First-principles data

Task: estimate the r2SCAN+U result for VB<sub>2</sub>O<sub>5</sub> (C2).
Answer: bulk modulus 80 GPa

Q: What does HSE06 with spin-orbit coupling give for SbTe (R-3m)?
A: The band gap by HSE06 with spin-orbit coupling is 0.00 eV and the topological band gap by HSE06 is 0.00 eV.

Task: estimate the Boltzmann equation in PET-MAD, on a structure that the potential relaxed and DFT didn't result for ZnO (F-43m) (temperature: 300, grain: 20).
Answer: mean lattice thermal conductivity at 300 K by the Boltzmann equation in a learned potential 65.47 W/(m K), lattice thermal conductivity in its best direction at 300 K by the Boltzmann equation in a learned potential 65.47 W/(m K), lattice thermal conductivity in its worst direction at 300 K by the Boltzmann equation in a learned potential 65.47 W/(m K), ratio of the best direction's lattice thermal conductivity to the worst's at 300 K by the Boltzmann equation in a learned potential 1.00, mean lattice thermal conductivity with one isotope of each element at 300 K by the Boltzmann equation in a learned potential 73.80 W/(m K) and mean width of the phonons, as a share of their frequency, at 300 K by the Boltzmann equation in a learned potential 0.63 %
As measured, ZnO (P63mc) has a thermal conductivity of 60 W/(m K) (300 K).

Q: What does strained cells' stresses (r2SCAN+rVV10) give for BiSbTe<sub>3</sub> (R3m)?
A: The longitudinal modulus, as AMSET was given it is 56 GPa.

Q: What does a model fitted to full electron-phonon transport (PBEsol, on bands fitted to HSE06's, with spin-orbit coupling) give for ordered BeTe<sub>0.8</sub>S<sub>0.2</sub> (Cc)?
A: The best power factor with holes, as a mean over directions, by a model fitted to full matrix elements is 18 μW/(cm K²).

Q: What does r2SCAN+D4 give for CdZrTe2I2 (P-3m1)?
A: The bulk modulus is 21 GPa.

Q: What does DFT-PBEsol give for Sc2AlSi2 (P4/mbm)?
A: The net magnetic moment is 0.0 μB/atom.

Q: What does DFT-r2SCAN give for NiMgLi<sub>3</sub>O<sub>2</sub>F<sub>3</sub> (P4/nmm)?
A: The bulk modulus is 116 GPa.

Q: What does r2SCAN+rVV10 give for ordered CaSn<sub>0.5</sub>Ge<sub>0.5</sub>Te<sub>2</sub> (Imma)?
A: The net magnetic moment is 0.0 μB/atom.

Q: What does r2SCAN+rVV10 give for the (310) surface of Sc2TcNi (Fm-3m) (no spin)?
A: The work function is 3.5 eV.

Task: estimate the r2SCAN, for the best-conducting or the mean polarisation result for Sr21Nd6O26 (I4/mmm).
Answer: energy of the lowest plasmon for the best-conducting or the mean polarisation 1.90 eV

Q: What does DFT-r2SCAN give for Ta<sub>2</sub>Ca<sub>4</sub>O<sub>9</sub> (P-3c1)?
A: The lattice thermal conductivity in its best direction at 300 K by the Boltzmann equation in r2SCAN is 5.08 W/(m K) and the ratio of the lattice thermal conductivity to the linear expansion at 300 K in r2SCAN is 0.60 MW/m.